formula; symmetry; case; method; remark; result; measured
InBSb2; P-4m2; [100] axis strained uniaxially by -1%; TM; -; cell volume per atom 25.0 Å3/atom; -
In2AuSbTe2; I-4m2; at the lattice parameters of AgIn2SbTe2; r²SCAN; -; lowest zone-center optical phonon frequency (negative if imaginary) 19.08 cm-1; -
RbCrF6; R-3; -; LDA+U; -; magnetic moment per atom 0.12 μ_B/atom; -
Pt2Te2SeS; Pm; -; HSE; -; density of states N(E) averaged over approximately E_F ± 0.2 eV 0.136 states/eV per atom; -
Pt3TeSSe4; P3m1; under biaxial strain of +2% in the (0001) plane; HSE06+D3(BJ); -; cell volume per atom 19.4 Å3/atom; -
Al2Ga3PAs4; R3m; -; mTASK; -; directionally averaged hole effective mass (harmonic mean) 0.221 m₀; -
Zn3MgLi4As4; P-43m; -; PET-MAD-S 1.6 (machine-learned potential); -; incompressibility 55 GPa; -
platinum(IV) sulfide; P63mc; -; r2SCAN+D3(BJ)+SOC; -; cell volume per atom 19.2 Å3/atom; PtS2 (P-3m1): volume = 18.26 Å³/atom (diffraction)
Cd3MgS3Se; P3m1; at a pressure of 1 GPa; HSE; -; calculated minimum direct band gap 2.043 eV; -
Ga3Ni4Mn; R-3m; -; GGA-PBEsol; -; "elastic stiffness coefficient c13 108.3 GPa; elastic stiffness coefficient c33 308.0 GPa; elastic stiffness coefficient c44 46.09 GPa; largest single-site spin moment (m_max) 3.333 μ_B; Poisson's ratio (Voigt–Reuss–Hill average) 0.374; polycrystalline longitudinal elastic wave velocity v_l 5.233 km s⁻¹"; -
IrSiS; P21/c; -; PET-MAD-S 1.6 (machine-learned potential); -; "Voigt–Reuss–Hill shear modulus 101.1 GPa; polycrystalline Young's modulus (Hill) 247.8 GPa; Poisson's ratio (Voigt–Reuss–Hill average) 0.226; polycrystalline longitudinal elastic wave velocity v_l 5.707 km s⁻¹; polycrystalline shear wave velocity 3.397 km s⁻¹; Debye temperature from elastic wave velocities 444.9 K"; -
LuNi4Au; F-43m; on the lattice of HfNi4Au; GGA-PBEsol; without LO-TO splitting; highest-frequency Γ mode without LO–TO splitting 371 cm-1; -
SnHf2GeO8; C222; -; HLE17; -; calculated band gap E_g 3.42 eV; -
W2IrPt; P4/mmm; -; RPA@r2SCAN; -; relative total energy (Pmm2 phase taken as zero) 48.37 meV per atom; -
InAsO4; Cmcm; -; MACE-MPA-0 (machine-learned potential); without LO-TO splitting; highest-frequency Γ mode without LO–TO splitting 833 cm-1; -
HfNbO4; I-4m2; at 4 GPa; vdW-DF3-opt2; -; density of states N(E) averaged over approximately E_F ± 0.2 eV 0.758 states/eV per atom; -